compound, space group, case, method, remark, result, measured
trigonal In3Al3Sb2As4, P3m1, -3% (11-20) biaxial strain, HSE06, -, out-of-plane strain normal to (11-20) 2.149 %, -
tetragonal Ba2TaO4, I4/mmm, P = 6 GPa, r²SCAN, -, ΔV/V -4.161 %, -
triclinic HgIn2SeTe3, P1, -, r²SCAN, -, harmonic average of the effective mass of holes over crystal directions 0.220 m_0, -
CsLaTe2, R3m, -, PBEsol, -, average volume per atom 42 Å3/atom, -
rhombohedral RbInO2, R-3m, -, SevenNet-0 (machine-learned potential), -, E_f -1.5 eV per atom, -
tetragonal SnPb5SiC, I-4, -, HSE12s, doubtful: the cell and its end members may not have kept one structure, mixing energy relative to SnPb5Si2 and SnPb5C2 in the I-4 structure 10.30 meV atom⁻¹, -
orthorhombic InAl2B2N5, Imm2, -, SCAN, doubtful, electron effective mass 0.47 m_0, -
monoclinic Pd2Al, C2/m, -, N12, -, DOS near EF (about ±0.2 eV) 0.354 states/eV per atom, -
cubic trinickel silicide (Ni3Si), Pm-3m, applied [110]–[001] shear of +6.75%, r²SCAN, -, lowest ω_opt(Γ) (< 0 if imaginary) 192.2 1/cm, -
orthorhombic Ta3MoAsP3, Amm2, -, r²SCAN, -, average volume per atom 16 Å3/atom, -
monoclinic Ba2CrSbO6, C2/m, using the Sr2CrSbO6 cell parameters, PBEsol, -, largest on-site spin moment 2.414 μB, -
BiScO3, R3c, -, PBEsol, -, average volume per atom 14 Å3/atom, BiScO3 (C2): volume 13.73 Å³/atom (diffraction)
Cd4SnTe5, I4/mmm, -, PBEsol, without LO-TO splitting, top zone-centre optical mode 127 1/cm, -
hexagonal strontium telluride (SrTe), P6_3/mmc, uniaxial [11-20] strain of -2.4%, vdW-DF-cx, -, calculated minimum direct energy gap 1.998 eV, unstrained SrTe (Fm-3m): smallest direct gap 3.6 eV (optical spectroscopy)
trigonal Ti6O, P-31m, -, LDA, doubtful: it includes the strain energy of another functional's geometry, E_f -0.9 eV per atom, -
tetragonal vanadium phosphide (VP), I4_1md, -, LDA, doubtful: it includes the strain energy of another functional's geometry, total energy with respect to the NiAs structure type -16.26 meV atom⁻¹, -
NaBiTe2, R3m, on the lattice of InBiTe2, r²SCAN, -, calculated minimum direct energy gap 1.692 eV, -
monoclinic KNaTl2O2, Cm, -, r2SCAN+D3(BJ)-ATM, -, E_f -1.1 eV per atom, -
trigonal InAl3N4, P3m1, +0.8% (0001) biaxial strain, HSE06, -, calculated VBM–CBM gap 2.6 eV, -
monoclinic In2B2AsP3, Pm, -, r2SCAN-L, -, E_f 0.0 eV per atom, -
VTiSiGe3, C2, -, LDA, -, DOS near EF (about ±0.2 eV) 0.418 states/eV per atom, -
hexagonal Ti4InGeC2, P-6m2, -, OFR2, doubtful: it includes the strain energy of another functional's geometry, E_f -0.9 eV per atom, -
tetragonal FeGa2Te4, P-42m, uniaxial [001] strain of -3.6%, PBEsol+DMFT, not the ground state, largest local d moment surviving at long times in the paramagnet 3.016 μB; max. instantaneous d moment 3.105 μB, -
orthorhombic CsNaMg2AsP, Imm2, -, SCAN+rVV10, -, average volume per atom 28 Å3/atom, -
orthorhombic GaAl3Sb4, Pmm2, -, SevenNet-l3i5 (machine-learned potential), -, average volume per atom 30 Å3/atom, -
KNbSe2, P63/mmc, -, BEEF-vdW, -, calculated minimum direct energy gap 1.077 eV, -
tetragonal BaNbNO2, P4mm, -, HSE06+BSE, -, n at 589 nm including e–h interaction 2.391, -
alpha-VIr, Cmmm, uniaxial [100] strain of -1.5%, PBEsol, without LO-TO splitting, top zone-centre optical mode 348 1/cm, -
orthorhombic TaTiW, Imma, -, PBEsol, without LO-TO splitting, top zone-centre optical mode 402 1/cm, -
hexagonal monocalcium aluminate (CaAl2O4), P6_322, -, PBEsol, doubtful, harmonic average of the effective mass of holes over crystal directions 1.639 m_0, -
orthorhombic PdPt3S4, Fmmm, -, PET-OMAD-S (machine-learned potential), -, average volume per atom 18 Å3/atom, -
cubic BaAlF6, Fm-3m, -, HSE06, -, E_f -3.1 eV per atom, -